First-principles data

r2SCAN+rVV10 run on La₂Zn₃P₄ (space group P2₁/m) finished: theoretical band gap = 0.51 eV
DD-RSH-CAM with spin-orbit coupling run on Ga2O3 (space group Fddd) finished: theoretical band gap = 5.59 eV [experiment: Ga2O3 (phase not stated): band gap = 4.8 eV (native surface oxide on Ga)]
r²SCAN run on NbV₅Hg₂ (space group P4̄m2) finished: theoretical band gap = 0.00 eV
HSE run on rhombohedral AgBiSe₂ finished: theoretical band gap = 0.70 eV [experiment: AgBiSe2 (P-3m1): band gap = 0.6 eV (at an unstated temperature)]
r²SCAN run on NiB₂ (space group P6/mmm) finished: theoretical band gap = 0.00 eV
HSE run on CuAlN₂ (space group I4̄2d) finished: theoretical band gap = 0.38 eV
HSE run on Na₉Li₄Fe₃Zr₃Ti₅O₂₇ (space group P1) finished: theoretical band gap = 3.25 eV
HSE run on LaBi₅O₉ (space group Cm) finished: theoretical band gap = 2.13 eV
HSE run on NaLiS (space group P6̄2m) finished: theoretical band gap = 4.21 eV
HSE run on Na₅LiB₆O₁₂ (space group C2) finished: theoretical band gap = 6.04 eV
vdW-DF-cx run on SiS2 (space group P21/c) finished: theoretical band gap = 2.89 eV
HSE06+D3 run on BN (space group R3m) finished: theoretical band gap = 7.02 eV [experiment: BN (phase not stated): band gap = 6.4 eV (300 K, indirect)]
HSE run on Ca₂Sb₂O₇ (space group P2₁) finished: theoretical band gap = 2.09 eV [experiment: Ca2Sb2O7 (weberite, Imma): band gap = 3.9 eV]
r2SCAN+rVV10 run on Mo₂N (space group P6₃/mmc) finished: theoretical band gap = 0.00 eV [experiment: Mo2N (phase not stated): band gap = 0 eV (a metal, no gap)]
HSE run on BiPaCl₈ (space group Pnma) finished: theoretical band gap = 3.62 eV
r²SCAN run on Mn₄NiIr₂Ga (space group I4̄m2) finished: theoretical band gap = 0.00 eV